Simulation summary

According to TM, Au substituting for V in ZnV2O4 (space group I41/amd) (1 in 8) (remark: not the ground state) has a density of states within about 0.4 eV of the Fermi level of 0.319 states/eV per atom, a spin polarisation near the Fermi level of 96.73 %, a net spin moment of the cell of 12 μB and a largest spin moment on one atom of 1.743 μB. As measured, MoTe2 (P63/mmc) has an electron affinity of 4.14 eV (film, 5.6 nm, UPS valence edge combined with the Tauc gap). According to HISS, a sheet of MoTe2 (space group P-6m2) (4 layers) has an electron affinity of 3.83 eV. According to r²SCAN, MnCo₂Ge (space group P4/mmm) has a bulk modulus of 207 GPa. According to LDA, a (110) slab of ScPt₂In (space group P4/mmm) (t_film = 17.0 Å) has a work function of 4.28 eV. According to LDA, a (100) slab of ScCuOS (space group P4/nmm) (t_film = 3.6 Å) (remark: doubtful: it includes the strain energy of another functional's geometry) has a surface energy of 0.87 J/m2. At the HSE06 level, NdScGe (space group I4/mmm) shows a magnetic moment of 1.33 μB/atom. At the r²SCAN level, a ruthenium-on-aluminum substitution (RuAl) in B2 RhAl (3.12% Ru doping) shows a density of states within about 0.4 eV of the Fermi level of 0.358 states/eV per atom. According to TASK, CaMgO₄ (space group P2₁/c) (remark: doubtful) has a hole mass (harmonic mean over directions) of 2.104 m_e.